First-principles data

compound & space group & case & functional & result & experimental value \\
\hline
tetragonal Na2CuPS4 & I-42m, tetragonal & - & vdW-DF-cx & calculated smallest valence-to-conduction band gap at the same k-point 1.290 eV & - \\
hexagonal hafnium(IV) selenide & P6_3/mmc, hexagonal & - & HSE06+D3(BJ) & calculated smallest valence-to-conduction band gap at the same k-point 1.366 eV; relative energy vs. the Pnma polymorph 36.75 meV per atom & HfSe2 (1T, P-3m1): smallest direct gap = 2.02 eV (reflectivity) \\
Hf3ZrO8 & Amm2 & +2% biaxial strain in the (001) plane & GW (G0W0 from HSE06) & calculated smallest valence-to-conduction band gap at the same k-point 6.260 eV & - \\
HfZrPtS6 & Cm & on the lattice of HfZrPtSe6 & r²SCAN & calculated smallest valence-to-conduction band gap at the same k-point 1.681 eV & - \\
C2I4O2Pt2 & C2/c & at 2 GPa & evGW@r2SCAN & calculated smallest valence-to-conduction band gap at the same k-point 3.374 eV & - \\
Al7PSb6 & I-4m2 & - & PBEsol+SOC & calculated smallest valence-to-conduction band gap at the same k-point 0.597 eV & - \\
monoclinic C4H5N2O3P & P2_1/c, monoclinic & at 2 gigapascals & AK13 & calculated smallest valence-to-conduction band gap at the same k-point 2.636 eV & - \\
monoclinic Ga2Al3P5 & Cm, monoclinic & uniaxially strained by +1.5% along [100] & HSE06 & calculated smallest valence-to-conduction band gap at the same k-point 2.699 eV; median photon energy hν for optical transitions 5.508 eV & - \\
4H-Ge & P63/mmc & +3% shear strain between [11-20] and [1-100] & r2SCANh & calculated smallest valence-to-conduction band gap at the same k-point 0.552 eV; median photon energy hν for optical transitions 3.960 eV & - \\
rhombohedral Ir4Sb4TeS3 & R3, rhombohedral & with the lattice vectors of Ir4Bi4TeS3 & revPBE0 & calculated smallest valence-to-conduction band gap at the same k-point 2.620 eV; median photon energy hν for optical transitions 4.896 eV & - \\
tetragonal Ba4Hf3O10 & I4/mmm, tetragonal & uniaxially strained by -1% along [001] & r²SCAN & calculated smallest valence-to-conduction band gap at the same k-point 4.277 eV & - \\
Cd2InSbO6 & R3 & on the lattice of Mg2InSbO6 & RS-DDH & calculated smallest valence-to-conduction band gap at the same k-point 3.762 eV & - \\
tetragonal K3Li2Nb5O15 & P4/mbm, tetragonal & (110) in-plane biaxial strain of +3%, no out-of-plane cell relaxation & GGA-PBEsol & calculated smallest valence-to-conduction band gap at the same k-point 2.028 eV & unstrained K3Li2Nb5O15 (P4bm): band gap = 3.2 eV (298 K) \\
tetragonal B4P3As & I-42m, tetragonal & uniaxially strained by -2% along [001] & GFN1-xTB (tight binding) & calculated smallest valence-to-conduction band gap at the same k-point 1.544 eV & - \\
PbZn2O3 & Immm & on the lattice of BaZn2O3 & GGA-PBEsol & calculated smallest valence-to-conduction band gap at the same k-point 1.895 eV & - \\
rhombohedral Sc6WO12 & R-3, rhombohedral & ε_biax = +2.4% in the (0001) plane & DSH & calculated smallest valence-to-conduction band gap at the same k-point 5.519 eV & - \\